Ag$_2$WO$_4$ (Pnn2) by optB88-vdW → formation energy from the elements -1.4 eV atom⁻¹; vs measured: Ag2WO4 (phase not stated): formation enthalpy -221.2 kcal/mol (298 K)
hexagonal CrSi$_2$ by DFT (PBE) → formation energy from the elements -0.4 eV atom⁻¹; vs measured: formation enthalpy -23.1 kcal/mol (298 K)
TlGaTe2 (I4/mcm) by r2SCANh → characteristic Debye temperature Θ 152 K; vs measured: Debye temperature 155 K (TlSe type)
MoI$_2$ (Cmce) by vdW-DF2 → unit cell dimension a 16.449 Å, unit-cell parameter b 13.083 Å, length of lattice vector c 13.105 Å; vs measured: a = 15.803, b = 12.562, c = 12.562 Å (diffraction, on the paper's own axes)